A (001) film of Fe (approx. thickness 8 Å, Co instead of the outermost Fe) was studied in DFT-LDA, where its spin polarisation near the Fermi level equals -41.38 % and its largest spin moment on one atom equals 2.248 μB.
Within DFT (PBEsol), NiAs-type CrSb(10-10) (6.8 Å thick film) is found to have a density of states within about 0.2 eV of the Fermi level of 0.582 states/eV per atom, a spin polarisation near the Fermi level of 48.73 % and a largest spin moment on one atom of 2.965 μB.
Within DFT (PBEsol), neutral antisite aluminum on the platinum sublattice (AlPt) in Al4Ni3Pt (P4/mmm) (32-atom simulation cell) is found to have a density of states within about 0.4 eV of the Fermi level of 0.378 states/eV per atom.
LiInO(110) (P4/mmm) (4.1 Å thick film) was studied in DFT (PBE), where its work function equals 3.69 eV.
hexagonal-diamond Ge(11-20) (12.2 Å layer with hydrogen surface passivation) was studied in DFT (PBE), where its electron affinity equals 3.53 eV.
Within DFT-LDA, Si5Ge4Sn (Imm2) is found to have an energy of formation of 0.06 eV/atom.
CuAgO(100) (P4322) (4.4 Å thick film) was studied in optB88-vdW, where its theoretical band gap equals 0.25 eV.
Within PBE+D3(BJ), a sheet of Sb2Se2Te (R3m) (2 layers) (remark: doubtful) is found to have an electron affinity of 4.22 eV.
SrCsICl2 (P4mm) was studied in DFT (PBEsol) (remark: doubtful), where its hole mass (harmonic mean over directions) equals 1.931 m_e.
Within vdW-DF-cx, the (001) surface of MoCr2Si6 (C222) (19.3 Å film) (remark: doubtful) is found to have a theoretical band gap of 0.00 eV.
Within HSE06@PBE, a neutral oxygen interstitial (O_i) in cubic AlF3 (32-atom simulation cell) is found to have a theoretical widest gap near the Fermi level of 6.563 eV and a theoretical gap between filled and empty levels of 6.563 eV. Experimentally, undoped AlF3 (R-3c) has a band gap of 11.0 eV (approximate value).
Within SevenNet-l3i5 (machine-learned potential), CdZn2O3(100) (Cmc21) (10.2 Å thick film) is found to have a surface energy of 0.84 J/m2.
Within optB88-vdW, the (010) surface of Zr2SiGe (Pmn21) (7.0 Å film) is found to have a work function of 3.03 eV.
Within DFT (PBEsol), Li2Ca(100) (I4/mmm) (17.1 Å thick film) is found to have a work function of 2.92 eV.
Within revPBE+D3(BJ), a sheet of GaInSeTe (R3m) (2L) (remark: doubtful) is found to have an ionization energy of 4.72 eV.
Within DFT (PBE), InGaPSb(11-20) (R3m) (4.2 Å thick film) is found to have an ionization energy of 5.05 eV.
Within PBE+D3(BJ), a sheet of NiTe (R-3m) (2 layers) is found to have a cleavage energy of 0.86 J/m2.
A sheet of HfTiS4 (P2/m) (3 layers) was studied in PBE+D3(BJ), where its electron affinity equals 5.74 eV.
A neutral germanium-site vacancy (VGe) (next to 1 Ge and 3 Sn) in SnGe (P-3m1) (32-atom simulation cell) was studied in SCAN, where its density of states within about 0.4 eV of the Fermi level equals 0.180 states/eV per atom.
Within SevenNet-0+D3(BJ) (machine-learned potential), AlGaN2 (P3m1) is found to have a volume of 10.9 Å³/atom.
Within PBE0@PBE, gallium substituting for indium (GaIn) in a sheet of InSe (sublattice concentration 1/16) is found to have an electron affinity of 3.12 eV.
Within DFT (PBEsol), Pt2FeMo(110) (P4/mmm) (5.7 Å thick film) is found to have a mean distance to the nearest neighbour of 2.648 Å, a distance between the film's outermost nuclei of 3.740 Å and a shortest distance between two atoms of 2.634 Å.
Within DFT-LDA, AlBN2(11-20) (P3m1) (5.7 Å thick film) is found to have an ionization energy of 5.35 eV.
Within HSEsol, θ-Al2O3(100) (5.8 Å thick film) is found to have a theoretical smallest direct gap of 5.912 eV. Measurements on bulk Al2O3 (α, R-3c) find a band gap of 8.8 eV (300 K).
WO2 (P63/mmc) was studied in DFT-LDA, where its theoretical smallest direct gap equals 1.485 eV.
Within DFT (PBEsol), a (111) film of Cd3Ca (approx. thickness 13 Å, La instead of the outermost Ca) is found to have a mean distance to the nearest neighbour of 3.103 Å, a height between the outermost atoms of 10.96 Å and a distance from a replaced site to the nearest atom of the rest of the film of 3.250 Å.
Within r2SCAN meta-GGA, nitrogen substituting for oxygen (NO) (4-fold site) in SnSiO4 (Cmmm) (12.5% N substitution) is found to have a lattice constant a of 6.277 Å, a lattice constant b of 6.482 Å, a lattice constant c of 2.968 Å, a mean distance from the doped site to its 4 nearest neighbours of 2.064 Å and a change in volume per atom of 1.829 %.
Within DFT (PBE), a neutral sodium-site vacancy (VNa) in α-PbMgNa2 (32-atom simulation cell, with respect to the elemental phases) is found to have a defect formation energy of 0.57 eV.
Within DFT (PBEsol), collapsed tetragonal Fe2CaAs2 is found to have a lattice constant a of 3.948 Å, a lattice constant c of 10.21 Å, a density of 6.297 g/cm³, a mean distance to the nearest neighbour of 2.456 Å and a shortest distance between two atoms of 2.291 Å. Experimentally, Fe2CaAs2 (I4/mmm) has a = 3.874, c = 11.664 Å (tetragonal ThCr2Si2-type, 300 K, diffraction).
Ti(11-20) (P6/mmm) (11.4 Å thick film) was studied in DFT-LDA, where its work function equals 4.38 eV. As measured, Ti (P63/mmc) has a work function of 4.33 eV.
Within DFT (PBEsol), a neutral Ga-on-P antisite in zinc-blende GaP (F-43m) (32-atom cell, Ga-rich) is found to have a defect formation energy of 1.87 eV.
Bismuth substituting for germanium (BiGe) (site 1 of 2) in SiGe (P63mc) (sublattice concentration 1/16) was studied in DFT (PBEsol), where its lattice constant a equals 3.958 Å, its lattice constant c equals 12.89 Å, its mean distance from the doped site to its 4 nearest neighbours equals 2.657 Å and its change in volume per atom equals 2.062 %.